Computed values

According to revPBE+D3, tetrapotassium hexaniobate (K4Nb6O17) (No. 33) has an E_form of -2.48 eV per atom.
According to HSE06, lanthanum rhodate (LaRhO3) (No. 62) has an E_form of -2.31 eV per atom.
In experiments on Li2SiO3 (Cmc21), the formation enthalpy is -1649.5 kJ/mol (single crystal, 298.15 K). According to r²SCAN, Li2SiO3 (Cmc21) has an E_form of -2.73 eV per atom.
In the lab, LiCoO2 (R-3m) shows a formation enthalpy of -678.1 kJ/mol (powder, 298 K, high-temperature oxide melt drop solution calorimetry). At the GGA-PBEsol level, layered LiCoO2 (R-3m) shows an E_form of -1.55 eV per atom.
According to r²SCAN+rVV10, corrected for spin-orbit coupling, Tl2TeBr6 (No. 128) has an E_form of -0.64 eV per atom.
In experiments on TlBr (Pm-3m), the formation enthalpy is -41.4 kcal/mol (single crystal, 298 K). At the r²SCAN+rVV10, corrected for spin-orbit coupling level, CsCl-type thallium bromide shows an E_form of -0.87 eV per atom.
At the r²SCAN+D4 level, Ba4B11O20F (No. 36) shows an E_form of -2.92 eV per atom.
Measurements on CdSO4 (Pmn21) find a formation enthalpy of -926.17 kJ/mol, or -1.5999 eV/atom (298 K). At the GGA-PBE level, α-cadmium sulfate (No. 31) shows an E_form of -1.34 eV per atom.
In the lab, Mo3Si (Pm-3n) shows a formation enthalpy of -117 kJ/mol (298 K). At the BEEF-vdW level, A15 trimolybdenum silicide (No. 223) shows an E_form of -0.32 eV per atom.
At the r²SCAN+D3 level, triclinic silver dimolybdate shows an E_form of -1.59 eV per atom.
According to r²SCAN, Lu5In3 (No. 193) has an E_form of -0.45 eV per atom.
According to GGA-PBE, tin thiohypodiphosphate (Sn2P2S6) (No. 7) has an E_form of -0.36 eV per atom.